Ti3CrCN3 (space group Cm), -3% uniaxial strain along [001] by r²SCAN => near-Fermi-level density of states (DOS, window half-width ≈ 0.2 eV) 0.281 states/eV per atom, spin polarisation near the Fermi level -33.06 %, maximum spin magnetic moment on a single atom 2.029 μB, ΔE vs. the undeformed cell 13.24 meV/atom, σ (uniaxial, tension positive) -15.11 GPa
HfMoN2 (space group P-3m1, #164), under biaxial strain of +1.6% in the (11-20) plane by revTPSS => near-Fermi-level density of states (DOS, window half-width ≈ 0.2 eV) 0.274 states/eV per atom, average v_F 3.581 10⁵ m/s
zirconium diselenide (space group I41/amd, #141) by r2SCAN+D3(BJ) => B_0 51 GPa
ordered Zr0.5Ti0.5N (space group P-3m1, #164) by MS2 => near-Fermi-level density of states (DOS, window half-width ≈ 0.2 eV) 0.378 states/eV per atom, average v_F 3.881 10⁵ m/s
ordered AlP0.5As0.5 (space group Cm, #8) by GGA-PBE => volume 22.2 A^3/atom
InGaAl2S5O (space group P1, #1), under biaxial strain of -3% in the (001) plane by SevenNet-l3i5 (machine-learned potential) => volume 18.8 A^3/atom
tin (space group Fm-3m, #225) by MACE-MPA-0 (machine-learned potential) => volume 27.5 A^3/atom [expt.: Sn (I41/amd): volume 27.05 Å³/atom (diffraction)]
HfZrSe4, sheet, +2% biaxial strain in its plane by GGA-PBE => VBM depth below vacuum 5.66 eV
silicon dioxide (space group C2/c, #15) by BKS (force field) (remark: doubtful: it relaxed to a cell whose proportions differ from the given one's by over 8%) => volume 13.2 A^3/atom [expt.: volume 17.22 Å³/atom (diffraction)]
CrB-type CuZr, [001] axis strained uniaxially by +1% by SevenNet-0 (machine-learned potential) => volume 17.7 A^3/atom
Fe2Co3Pt7Ni2 (space group P4mm, #99) by GGA-PBEsol => E_form -0.12 eV per atom
CdZnO2 (space group P3m1), +2% biaxial strain in the (0001) plane by HSE06 => calculated lowest direct bandgap 1.504 eV
Zr2N2ClBr (space group Pmm2), +1.6% biaxial strain in the (001) plane by PBE+D3(BJ) => calculated lowest direct bandgap 1.682 eV
Ba2BiTaO6 (space group Pmm2, #25) by GGA-PBE => electron effective mass 1.04 m0
ordered TiCoGe0.5Si0.5 (space group P-6, #174) by WC (remark: doubtful: it includes the strain energy of another functional's geometry) => E_form -0.76 eV per atom
ordered Ba3Si0.5Ge0.5O5 (space group I-42m, #121), under biaxial strain of -0.5% in the (110) plane by r²SCAN => lattice strain perpendicular to the (110) planes 0.466 %